DFT results

## vacancy-ordered double perovskite Rb2SnBr6 (Fm-3m), (111) surface, 18.4 Å film
PBEsol results
valence band maximum below the vacuum level: 6.30 eV

## CO2 (carbon dioxide), (0001) film, around 8 angstroms thick, outermost oxygen swapped out for selenium
HSE06@PBE results
valence band maximum below the vacuum level: 5.68 eV

## monoclinic Cd4S2SeTe (#8), (010) surface plane, 6.4 Å slab
r2SCAN results
valence band maximum below the vacuum level: 5.96 eV

## monoclinic ordered Hf0.5Ti0.5O2 (#11), (010) surface plane, 5.5 Å slab
PBE results
valence band maximum below the vacuum level: 7.29 eV

## TaNbSe2S2I4, sheet
PBE0@PBE results
valence band maximum below the vacuum level: 5.78 eV

## Al3GaTe2SeS, sheet
HSE06+D3(BJ) results
valence band maximum below the vacuum level: 6.06 eV

## rhombohedral Sb2SeTe2 (#160), sheet, 2-layer slab
PBE0@PBE results
remark: doubtful
valence band maximum below the vacuum level: 4.76 eV

## Al6C3S2Se, (10-10) film, ~10 Å thick ({11-20} of the parent hexagonal lattice), outermost Al replaced by Sc
PBEsol results
valence band maximum below the vacuum level: 3.43 eV

## orthorhombic CdHgMgTe3 (#44), (010) surface plane, 9.2 Å slab
PBEsol results
valence band maximum below the vacuum level: 5.31 eV

## monoclinic CGe3Si3Sn (#8), (010) surface plane, 3.8 Å slab
PBE results
valence band maximum below the vacuum level: 5.03 eV

## orthorhombic ordered Ge0.25Si0.75 (#31), (100) surface plane, d_slab = 7.8 Å, hydrogen termination
PBEsol results
valence band maximum below the vacuum level: 4.63 eV

## rhombohedral Se2SnZn (#160), sheet, 2-layer slab
PBEsol+D3 results
remark: doubtful
valence band maximum below the vacuum level: 4.39 eV

## rhombohedral ordered Ga0.6In0.4Sb (#160), (11-20) surface plane, 8.9 Å slab
LDA results
valence band maximum below the vacuum level: 4.66 eV

## BC5Li, (010) film, ~12 Å thick ({10-10} of the parent hexagonal lattice)
LDA results
valence band maximum below the vacuum level: 5.46 eV

## C (R-3), (10-11) surface, 4.0 Å film, hydrogen-capped
PBE results
valence band maximum below the vacuum level: 4.66 eV

## rhombohedral ordered AlAs0.5Sb0.5 (#160), (11-20) surface plane, 8.5 Å slab
PBE results
valence band maximum below the vacuum level: 5.05 eV

## mohite (dicopper tin trisulfide), (010) surface plane, 11.6 Å slab
HSEsol results
remark: doubtful: the cells may differ in a second way, such as a distortion that only some of them made, so their differences needn't come from the stated change
valence band maximum below the vacuum level: 5.49 eV
experiment: Cu2SnS3 (Cc): ionisation energy 5.18 eV (powder, photoemission yield spectroscopy)

## rhombohedral ordered GaTe0.5Se0.5 (#160), sheet, 3-layer slab
rVV10 results
remark: doubtful
valence band maximum below the vacuum level: 4.64 eV

## tetragonal BiTaO4 (bismuth tantalate) (#141), (110) surface plane, 10.6 Å slab
HSE06@PBE results
valence band maximum below the vacuum level: 8.39 eV

## ScAlN2 (I41/amd), (001) surface, 8.4 Å film
PBEsol results
valence band maximum below the vacuum level: 3.85 eV

## hexagonal IIn2Sb (#186), sheet, 2-layer slab
r2SCAN results
remark: doubtful
valence band maximum below the vacuum level: 4.23 eV

## rhombohedral LiBiO3 (lithium bismuthate) (#167), (11-20) surface plane, 5.4 Å slab
PBEsol results
valence band maximum below the vacuum level: 7.01 eV

## Sn3S2Se4 (Cm), sheet, 2 layers
PBEsol results
remark: doubtful
valence band maximum below the vacuum level: 5.89 eV

## trigonal Ge2Si3Sn (#156), (11-20) surface plane, d_slab = 4.0 Å, hydrogen termination
HSE03 results
valence band maximum below the vacuum level: 5.32 eV

## MgTa2O6 (P42/mnm), (001) surface, 13.8 Å film
PBE0@PBE results
valence band maximum below the vacuum level: 9.11 eV

## B2 cesium iodide, (110) surface plane, 15.9 Å slab
rSCAN results
valence band maximum below the vacuum level: 5.21 eV
experiment: CsI (Pm-3m): ionisation energy 6.4 eV (photoemission threshold)

## orthorhombic ordered Ga0.6Al0.4As (#44), (100) surface plane, 4.1 Å slab
PBE0@PBE results
valence band maximum below the vacuum level: 6.18 eV

## trigonal GaIn5N6 (#157), (10-10) surface plane, 5.2 Å slab
PBEsol results
valence band maximum below the vacuum level: 5.11 eV

## monoclinic Ge4S2SeTe (#6), sheet, 1-layer-thick film
LDA results
remark: doubtful
valence band maximum below the vacuum level: 4.23 eV

## 2H-molybdenum ditelluride (#194), sheet, 1-layer-thick film
HSE06@PBE results
valence band maximum below the vacuum level: 4.97 eV
experiment: MoTe2 (P63/mmc): ionisation energy 4.9 eV ((0001) face, photoemission)

## rhombohedral C2GaV (#160), (11-20) surface plane, 8.2 Å slab
LDA results
valence band maximum below the vacuum level: 4.67 eV

## Al3AsN2, (100) film, ≈10-Å-thick layer, indices in the ordered crystal's lattice basis
PBE results
valence band maximum below the vacuum level: 5.16 eV